First-principles data

When C6H8N8O8 (C2/m) (at 6 GPa) is calculated with HSE06+D3, the cell parameter a is 11.88 Å, the lattice constant b is 9.572 Å, the cell length c is 4.801 Å, the ρ is 2.200 g/cc, the ⟨dNN⟩ is 1.192 Å and the shortest N nearest-neighbour distance is 1.010 Å. In the lab, C6H8N8O8 (C2/m) shows a = 12.194, b = 9.883, c = 5.213 Å (294 K, X-ray diffraction, on the paper's own axes). We ran GGA-PBEsol on Hf₂TiCr₃C₂ (#156) and found that its cell parameter a is 2.921 Å, its cell length c is 14.02 Å, its ρ is 9.376 g/cc and its ⟨dNN⟩ is 2.219 Å. When HfZr₂TaSe₈ (#10) is calculated with rev-vdW-DF2, the cell parameter a is 6.376 Å, the lattice constant b is 3.674 Å, the cell length c is 12.34 Å, the ρ is 6.745 g/cc, the ⟨dNN⟩ is 2.651 Å and the β (conventional cell) is 90.08 deg. We ran r²SCAN on ordered SnS₀.₇₅Te₀.₂₅ (#38) (+1.6% isotropic strain within the (100) plane) and found that its cell parameter a is 4.119 Å, its lattice constant b is 12.16 Å, its cell length c is 8.889 Å, its ρ is 5.208 g/cc, its ⟨dNN⟩ is 2.780 Å and its shortest S nearest-neighbour distance is 2.707 Å. When SrPtO3 (Imma) is calculated with r²SCAN, the cell parameter a is 5.516 Å, the lattice constant b is 7.916 Å, the cell length c is 5.779 Å, the ρ is 8.705 g/cc and the ⟨dNN⟩ is 2.116 Å. When Sc₃TiPd₄ (#139) is calculated with r²SCAN, the cell parameter a is 4.629 Å, the cell length c is 13.02 Å, the ρ is 7.245 g/cc, the ⟨dNN⟩ is 2.801 Å, the shortest Pd nearest-neighbour distance is 2.782 Å and the longest Pd bond length in the first coordination shell is 3.421 Å. We ran r²SCAN on TeO₂Br₂ (#123) and found that its cell parameter a is 3.834 Å, its cell length c is 8.197 Å, its ρ is 4.402 g/cc and its ⟨dNN⟩ is 2.161 Å. When indium(II) sulfide (#194) is calculated with HSE06+D3, the cell parameter a is 3.874 Å, the cell length c is 16.64 Å, the ρ is 4.512 g/cc, the ⟨dNN⟩ is 2.515 Å, the shortest S nearest-neighbour distance is 2.515 Å and the longest S bond length in the first coordination shell is 2.515 Å. Measurements on InS (Pnnm) find a density of 5.18 g/cm³. We ran GGA-PBEsol on Fe₅Pt₄Pd (#47) and found that its cell parameter a is 2.680 Å, its lattice constant b is 3.716 Å, its cell length c is 13.41 Å, its ρ is 14.50 g/cc, its ⟨dNN⟩ is 2.651 Å and its shortest Fe nearest-neighbour distance is 2.643 Å. When TaMo₂S₃Se₃ (#8) (+1% isotropic strain within the (001) plane) is calculated with r2SCAN+D3(BJ), the cell parameter a is 12.75 Å, the lattice constant b is 3.334 Å, the cell length c is 9.798 Å, the ρ is 6.547 g/cc, the ⟨dNN⟩ is 2.462 Å and the shortest Ta nearest-neighbour distance is 2.435 Å. When BaAg₂SiS₃Se (#8) is calculated with HSE, the cell parameter a is 8.226 Å, the lattice constant b is 9.608 Å, the cell length c is 6.330 Å, the ρ is 4.795 g/cc and the ⟨dNN⟩ is 2.401 Å. When ZrRuSi (#189) (under uniaxial strain of +1.5% in the [11-20] direction) is calculated with r²SCAN, the cell parameter a is 6.692 Å, the cell length c is 3.675 Å, the ρ is 7.635 g/cc, the ⟨dNN⟩ is 2.577 Å, the shortest Zr nearest-neighbour distance is 2.728 Å and the longest Zr bond length in the first coordination shell is 3.055 Å. As measured, unstrained ZrRuSi (P-62m) has a = 6.684, c = 3.672 Å (diffraction). We ran r²SCAN on Hf₂GeAs₃ (#115) and found that its cell parameter a is 3.695 Å, its cell length c is 8.187 Å, its ρ is 9.724 g/cc and its ⟨dNN⟩ is 2.720 Å. We ran r²SCAN on Cu₃AgAl₃ (#1) (P1-ordered, unlike-pair fraction 50%) and found that its cell parameter a is 4.620 Å, its lattice constant b is 4.654 Å, its cell length c is 4.695 Å, its ρ is 6.563 g/cc and its ⟨dNN⟩ is 2.570 Å. We ran rVV10 on W₂VSe₄Te₂ (#156) (-2% isotropic strain within the (0001) plane) and found that its cell parameter a is 3.356 Å, its cell length c is 21.00 Å, its ρ is 8.024 g/cc, its ⟨dNN⟩ is 2.614 Å, its shortest V nearest-neighbour distance is 2.693 Å and its longest V bond length in the first coordination shell is 2.696 Å. When Zr₄Co₃NiSi₄ (#121) (+0.5% isotropic strain within the (001) plane) is calculated with GGA-PBEsol, the cell parameter a is 5.786 Å, the cell length c is 11.46 Å, the ρ is 6.168 g/cc, the ⟨dNN⟩ is 2.489 Å, the shortest Co nearest-neighbour distance is 2.483 Å and the longest Co bond length in the first coordination shell is 2.500 Å.